First-principles data

* Mg4SSe2Te [P-4m2]: DFT-PBEsol ε(0) 7.5
* In4Al3As2Sb5 [R3m, rhombohedral], +2% uniaxial strain parallel to [0001]: DFT (r2SCAN) average strain perpendicular to the loading direction -0.431 %
* V5Mo2 [I4/mmm, tetragonal]: LAK D(E) averaged from about 0.2 eV below to about 0.2 eV above E_F 1.199 states/eV per atom
* hafnium disulfide [C2/m, monoclinic]: SCAN+rVV10 atomic volume 21.8 Å3/atom
* L12 Ni3Pd: WC lowest ω_opt(Γ) (< 0 if imaginary) 199.2 cm^-1
* AuAgCl6 [R-3, rhombohedral], (0001)-plane biaxial strain: -1%: DFT-PBEsol strain-induced change in total energy 0.366 meV per atom, average in-plane stress (σ_xx + σ_yy)/2 (tensile > 0) -0.150 GPa
* Na4GaI5 [C2/m, monoclinic]: r2SCAN+rVV10 atomic volume 33.3 Å3/atom
* YCuSSe [P3m1, trigonal]: DFT-PBEsol atomic volume 21.1 Å3/atom
* B5Bi2As2Sb [R3m, rhombohedral]: DFT (r2SCAN) harmonic mean of the directional hole effective masses 0.172 m₀
* B19 TiPt [Pmma, orthorhombic], (001)-plane biaxial strain: +2%: r2SCAN+SOC atomic volume 15.8 Å3/atom; vs experiment: unstrained TiPt (Pm-3m): volume 16.26 Å³/atom (diffraction)
* CoAsTe [Pmn21, orthorhombic]: PET-OMAD-S (machine-learned potential) compression modulus 117 GPa
* Zn2SnGeAs4 [I-4, tetragonal]: hybrid DFT (HSE06) average electron effective mass 0.05 m₀
* RbMg4PAs2 [P4/mmm, tetragonal]: optPBE-vdW (remark: doubtful) average electron effective mass 0.39 m₀
* K3InBr4 [I4/mmm], +3.6% biaxial strain in the (001) plane: r2SCAN+SOC strain-induced change in total energy 10.72 meV per atom, average in-plane stress (σ_xx + σ_yy)/2 (tensile > 0) 1.186 GPa
* CoPdAgIn [Pmmm], +4.5% shear strain between [001] and [010]: vdW-DF-C09 (remark: doubtful: it relaxed to a cell whose proportions differ from the given one's by over 8%) D(E) averaged from about 0.2 eV below to about 0.2 eV above E_F 0.954 states/eV per atom, mean Fermi velocity ⟨v_F⟩ 2.008 10⁵ m/s, spin polarization near E_F -70.67 %, largest atomic spin magnetic moment 1.147 μ_B, strain-induced change in total energy 5.252 meV per atom, tangential stress 2.371 GPa
* Cd2HgZn2Se5 [R3m]: Stillinger-Weber (force field) compression modulus 58 GPa